DFT results

## GeSi₂ [C2/m, #12], (0 0 1) surface plane, slab thickness 3.8 Å, H-passivated
GGA-PBE results
computed direct band gap: 1.980 eV

## MgCdCr₄Se₈ [F4̄3m, #216]
LAK results
magnetic moment: 0.9 μB/atom

## Ti2Ag [I4/mmm], (001) surface, 11.8 Å film
GGA-PBE results
average DOS within approximately ±0.2 eV of the Fermi level: 1.654 states/eV per atom

## Cd₂PbBr₆, atomically thin sheet
r2SCAN meta-GGA results
E_vac − E_CBM: 3.4 eV

## face-centered cubic gold, (1 1 1) surface plane, 4.7 Å thick film
GGA-PBEsol results
mean nearest-neighbour (NN) spacing: 2.902 angstrom
extent of the slab's atomic coordinates along the surface normal: 2.462 angstrom
shortest interatomic contact: 2.902 angstrom

## NbSnS₄, atomically thin sheet
r2SCAN meta-GGA results
average DOS within approximately ±0.4 eV of the Fermi level: 0.345 states/eV per atom
average two-dimensional elastic modulus E2D: 69.28 N/m

## LaCo2As2 [I4/mmm], (101) surface, 3.8 Å film
rSCAN results
remark: doubtful: it includes the strain energy of another functional's geometry
surface energy: 1.1 J/m^2

## InGaPSb [R3m], neutral H interstitial, 28-atom cell, from the pure elements
r2SCAN+SOC results
remark: doubtful: it includes the strain energy of another functional's geometry
defect formation energy: 0.6 eV

## TiPt₂PdSi₄ [Pm, #6]
GGA-PBE results
average DOS within approximately ±0.4 eV of the Fermi level: 0.498 states/eV per atom

## VTiSi2 [Cmmm], (010) surface, 8.4 Å film
GGA-PBEsol results
remark: doubtful: the k-mesh, or the interpolation on it, may be too coarse
average DOS within approximately ±0.2 eV of the Fermi level: 0.792 states/eV per atom

## CdZn₂Se₃ [P6₃mc, #186], (101̄0) surface plane, 10.6 Å thick film
MACE-MPA-0+D3(BJ) (machine-learned potential) results
surface energy: 0.4 J/m^2

## niobium [Im3̄m, #229], (0 0 1) surface plane, 6.6 Å thick film
revPBE results
WF: 3.5 eV
measured: work function 4.02 eV (bcc, single crystal, (001) face)

## CeAuSn [P63mc], La substituting for Ce, 25% La
GGA-PBE results
cell parameter a: 4.803 angstrom
mean distance between the dopant and its 14 nearest neighbours: 3.497 angstrom
relative change in volume per atom: 1.197 %

## MgMnGe [P4/nmm, #129]
GGA-PBE results
average DOS within approximately ±0.4 eV of the Fermi level: 0.561 states/eV per atom
spin polarization around the Fermi energy: -18.64 %
highest spin magnetic moment among all atomic sites: 2.219 μ_B
measured: ordered moment 2.9 μB (powder, for Mn, 2 K, neutron diffraction)

## Ga₂AlN₃ [P3m1, #156], C-for-N substitution (CN) (site 5 of 6), C doping level: 16.7%
PBE+D3(BJ) results
remark: doubtful
total spin magnetic moment of the cell: 0.210 μ_B
highest spin magnetic moment among all atomic sites: 0.062 μ_B

## 1T-platinum ditelluride, neutral antisite Te on the Pt sublattice (TePt), 27-atom host supercell
GGA-PBE results
mean outward relaxation of the nearest neighbours around the defect: 0.270 angstrom
max. displacement of host atoms: 0.271 angstrom

## rock-salt gallium nitride [Fm3̄m, #225]
HSE06@PBE results
computed direct band gap: 3.884 eV
measured: GaN (P63mc): band gap 3.4 eV (bulk)

## Ge₂Sb₄Se₃Te₅ [Cm, #8]
r2SCAN+rVV10 results
remark: doubtful
CBM effective mass: 0.23 m_e

## rutile nickel fluoride
LDA+U results
highest spin magnetic moment among all atomic sites: 1.757 μ_B
measured: ordered moment 2 μB (tetragonal, for Ni, 23 K)

## Mg3SiGe2N3P3 [P31m]
GGA-PBEsol results
transverse elastic wave velocity in the polycrystal: 3.586 km s⁻¹
θD^el: 469.0 K

## BaGa3Sn2 [P-3m1]
GGA-PBEsol results
enthalpy of mixing ΔH_mix from the P6/mmm end members BaSn₅ and BaGa₅: -4.095 meV/atom

## NiPt [P-6m2], (11-20) surface, 5.4 Å film
vdW-DF-cx results
WF: 5.1 eV

## SnSiGe₂ [R3m, #160], neutral native Ge interstitial (Geᵢ), 28-atom supercell, referenced to the pure elements
PW91 results
remark: doubtful: it includes the strain energy of another functional's geometry
defect formation energy: 2.9 eV

## TiSiC₂ [P6₃mc, #186], (101̄0) surface plane, 8.4 Å thick film
GGA-PBEsol results
E_vac − E_CBM: 4.4 eV

## WMoO₆ [Pmc2₁, #26], atomically thin sheet, 2 layers thick
HSE06@PBE results
computed band gap: 2.3 eV

## EuTe [Fm-3m]
GGA-PBE results
magnetic moment: 3.5 μB/atom

## Ga2NAs [R3m], (11-20) surface, 5.5 Å film
GGA-PBE results
mean nearest-neighbour (NN) spacing: 2.065 angstrom
extent of the slab's atomic coordinates along the surface normal: 4.591 angstrom
shortest interatomic contact: 1.889 angstrom

## boron nitride [Fmm2, #42], atomically thin sheet, 5 layers thick
rev-vdW-DF2 results
mh* (harmonic average over directions): 0.928 m_e

## TlSe-type thallium indium ditelluride, (1 0 1) surface plane, 10.7 Å thick film
DFT-LDA results
ionisation energy: 4.8 eV

## Li5NCl2 [R-3m], C substituting for N, 1 in 4
r2SCAN meta-GGA results
remark: doubtful
ΔE_sub: 3.9 eV

## CoAl₄ [I4/m, #87], (0 0 1) surface plane, 7.5 Å thick film
DFT-LDA results
remark: doubtful: it includes the strain energy of another functional's geometry
surface energy: 1.1 J/m^2

## TiW₂ [C2/m, #12], (1 0 0) surface plane, 3.9 Å thick film
r2SCAN meta-GGA results
WF: 3.9 eV